DFT results

Within PBEsol, BC8 germanium is found to have a volume of 21.0 Å³/atom. In experiments on Ge (Fd-3m), the volume is 22.64 Å³/atom (298 K, diffraction).
Within PBEsol, NbWAl₂N₄ [P3m1] is found to have a volume of 11.4 Å³/atom.
Within MACE-MPA-0 (machine-learned potential), Li₂Ag₃ [I4/mmm] is found to have an elastic constant C11 of 42.00 GPa, an elastic constant C12 of 43.76 GPa, an elastic constant C13 of 41.98 GPa, an elastic constant C33 of 63.67 GPa and an elastic constant C44 of 32.95 GPa.
Within PBEsol+U, HfZrGe₂O₈ [P2] is found to have a mean electron effective mass of 0.61 m_e.
Mg4SeTe3 [Pmm2] was studied in HSE06@PBE, where its calculated band gap equals 2.82 eV.
Rb₂Au₂I₅Cl [Cm] ((100)-plane biaxial strain: -3%, cell clamped out of plane) was studied in HSE06@PBE, where its calculated band gap equals 0.73 eV.
Within WC, ThRh₂Si₂ [I4/mmm] is found to have a density of states within about 0.2 eV of the Fermi level of 0.539 states/eV per atom.
hafnia [Pnma] (fixed TiO₂ cell) was studied in PBE, where its mean distance to the nearest neighbour equals 1.964 Å and its mean distance from the Hf site to its 5 nearest neighbours equals 2.015 Å.